First-principles data

We ran r2SCAN on orthorhombic SiC in Imm2, #44 (+3% equibiaxial strain in (001)) and found that its softest optical mode frequency at q = 0 (negative if unstable) is 328.3 1/cm.
When tetragonal LaYInGa in P4mm, #99 is calculated with PBEsol, the softest optical mode frequency at q = 0 (negative if unstable) is 81.70 1/cm, the 300 K lattice-scattering resistivity in the basal plane is 46.27 μΩ cm, the ρc (phonon-limited, 300 K) is 61.71 μΩ cm, the dimensionless electron–phonon coupling λel-ph is 0.430 and the electron mean free path at 300 K is 4.886 nm.
When triclinic ordered BiAl0.75Ga0.25O3 in P-1, #2 (in the Y4Al3GaO12 lattice) is calculated with HSE06, the softest optical mode frequency at q = 0 (negative if unstable) is 52.71 1/cm.
When trigonal HfSn3SSe7 in P3m1, #156 is calculated with PET-OMat-S+D3(BJ) (machine-learned potential), the softest optical mode frequency at q = 0 (negative if unstable) is 15.83 1/cm.
We ran PBEsol on tetragonal VIr (-0.5% equibiaxial strain in (100)) and found that its softest optical mode frequency at q = 0 (negative if unstable) is 182.4 1/cm.
When AlB2-type VB2 in P6/mmm, #191 is calculated with AM05, the softest optical mode frequency at q = 0 (negative if unstable) is 489.1 1/cm.
When orthorhombic CuGe2Te3 in Imm2, #44 is calculated with r2SCAN, the softest optical mode frequency at q = 0 (negative if unstable) is 62.99 1/cm.
We ran PET-OMat-S (machine-learned potential) on trigonal ordered Cd0.375Zn0.625S in P3m1, #156 and found that its softest optical mode frequency at q = 0 (negative if unstable) is 25.12 1/cm, its average κL at 300 K is 6.934 W/mK, its κ_lat ⊥ c at 300 K is 7.550 W/mK, its lattice thermal conductivity κL along c at 300 K is 5.703 W/mK and its isotopically pure lattice thermal conductivity κ_pure at 300 K, averaged over x, y and z is 7.166 W/mK.
We ran PBEsol on NbAu in Pmma (on the lattice of NbPt) and found that its softest optical mode frequency at q = 0 (negative if unstable) is 90.93 1/cm.
We ran PET-OMAD-S (machine-learned potential) on trigonal MgZn2S3 in P3m1, #156 (in the MgCd2S3 lattice) and found that its softest optical mode frequency at q = 0 (negative if unstable) is 41.46 1/cm.
We ran PET-OMat-S (machine-learned potential) on HfMo4 in R-3m and found that its softest optical mode frequency at q = 0 (negative if unstable) is 159.9 1/cm.
When rhombohedral NbTe2 in R3m, #160 is calculated with optPBE-vdW, the softest optical mode frequency at q = 0 (negative if unstable) is 93.04 1/cm.
We ran PBEsol on rhombohedral Cd2Mn3SSe4 in R3m, #160 (in the Cd2Zn3SSe4 lattice) and found that its softest optical mode frequency at q = 0 (negative if unstable) is 20.31 1/cm.
We ran PBEsol on cubic BaSnF6 in Fm-3m, #225 (-1.6% equibiaxial strain in (001)) and found that its softest optical mode frequency at q = 0 (negative if unstable) is -56.41 1/cm, its ε∞ (isotropic average) is 1.908, its zero-frequency electronic refractive index (directional average) is 1.381 and its birefringence (ne − no) is -0.004.
We ran PBEsol on V4InC2Sb in P-6m2 and found that its softest optical mode frequency at q = 0 (negative if unstable) is 74.91 1/cm, its 300 K lattice-scattering resistivity in the basal plane is 41.91 μΩ cm, its ρc (phonon-limited, 300 K) is 125.5 μΩ cm, its dimensionless electron–phonon coupling λel-ph is 0.640 and its electron mean free path at 300 K is 2.832 nm.
We ran r2SCAN on rhombohedral ordered Mg0.6Zn0.4Se0.4Te0.6 in R3m, #160 (+2% equibiaxial strain in (10-10)) and found that its softest optical mode frequency at q = 0 (negative if unstable) is 29.15 1/cm.
We ran EAM (force field) on rhombohedral MoPd4 in R-3m, #166 and found that its softest optical mode frequency at q = 0 (negative if unstable) is 45.05 1/cm.
When monoclinic TaSn3Se8 in P2/m, #10 is calculated with r2SCAN+D3(BJ), the softest optical mode frequency at q = 0 (negative if unstable) is 13.94 1/cm.
We ran PBEsol on rhombohedral ordered NbGa0.5Al1.5 in R-3m, #166 (in the Hf2GaAl3 lattice) and found that its softest optical mode frequency at q = 0 (negative if unstable) is 62.20 1/cm.
We ran PBEsol on Na2CuAs in Cmcm (+1% uniaxial strain along [001]) and found that its softest optical mode frequency at q = 0 (negative if unstable) is 90.55 1/cm.
When monoclinic Au3BiSe4 in C2/m, #12 (in the Ag3BiSe4 lattice) is calculated with PBEsol, the softest optical mode frequency at q = 0 (negative if unstable) is -83.38 1/cm.
When monoclinic NiPdAg2O4 in P2/m, #10 (+2% equibiaxial strain in (001)) is calculated with BEEF-vdW, the softest optical mode frequency at q = 0 (negative if unstable) is 39.36 1/cm.
When cubic VRuIrGa in F-43m, #216 (under an applied pressure of 4.5 GPa) is calculated with HSE06, the softest optical mode frequency at q = 0 (negative if unstable) is 206.1 1/cm.
We ran r2SCAN on rhombohedral ordered AlP0.5As0.5 in R-3m, #166 (+0.8% equibiaxial strain in (0001)) and found that its softest optical mode frequency at q = 0 (negative if unstable) is 81.54 1/cm.
We ran PBEsol on orthorhombic Tl2SCl6 in Immm, #71 (in the K2SCl6 lattice) and found that its softest optical mode frequency at q = 0 (negative if unstable) is 26.87 1/cm.
When ramsdellite TiO2 in Pnma, #62 (-1.2% equibiaxial strain in (100)) is calculated with r2SCAN, the softest optical mode frequency at q = 0 (negative if unstable) is 55.26 1/cm, the ε∞ (isotropic average) is 5.745 and the zero-frequency electronic refractive index (directional average) is 2.397. Measurements on unstrained TiO2 (anatase, I41/amd) find a refractive index of 2.55 (in air). Measurements on unstrained TiO2 (rutile, P42/mnm) find an electronic permittivity of 7.37 (weighted mean over directions).
We ran MACE-MPA-0 (machine-learned potential) on A15 Ta3Au in Pm-3n (+1% biaxial strain in the (001) plane, other dimensions held) and found that its softest optical mode frequency at q = 0 (negative if unstable) is 52.92 1/cm.
When trigonal Co2AlGe2 in P-3m1, #164 is calculated with PET-OMat-S (machine-learned potential), the softest optical mode frequency at q = 0 (negative if unstable) is 139.7 1/cm.
When orthorhombic ordered Ga0.8Al0.2P0.8Sb0.2 in Imm2, #44 is calculated with MACE-MPA-0 (machine-learned potential), the softest optical mode frequency at q = 0 (negative if unstable) is 66.93 1/cm.
We ran PBEsol on YVO4 in I41/amd (+1.5% uniaxial strain along [001]) and found that its softest optical mode frequency at q = 0 (negative if unstable) is 91.50 1/cm, its average κL at 300 K is 6.696 W/mK, its κ_lat ⊥ c at 300 K is 5.923 W/mK, its lattice thermal conductivity κL along c at 300 K is 8.241 W/mK and its isotopically pure lattice thermal conductivity κ_pure at 300 K, averaged over x, y and z is 6.703 W/mK. When YVO4 (I41/amd) is measured, the thermal conductivity is 7 W/(m K) (single crystal, along a, undoped, approximate literature average) and the thermal conductivity is 9.5 W/(m K) (single crystal, along c, undoped, approximate literature average). When unstrained YVO4 (I41/amd) is measured, the thermal conductivity is 8.9 W/(m K) (in the basal plane, 295 K, quasi-one-dimensional flash method).
When tetragonal ordered PdIn0.5Al0.5 in P4/mmm, #123 is calculated with optB88-vdW, the softest optical mode frequency at q = 0 (negative if unstable) is 73.13 1/cm.
When hexagonal CsY2TlS4 in P-6m2, #187 is calculated with PBEsol, the softest optical mode frequency at q = 0 (negative if unstable) is 39.62 1/cm, the ε∞ (isotropic average) is 6.264, the zero-frequency electronic refractive index (directional average) is 2.503 and the birefringence (ne − no) is -0.058.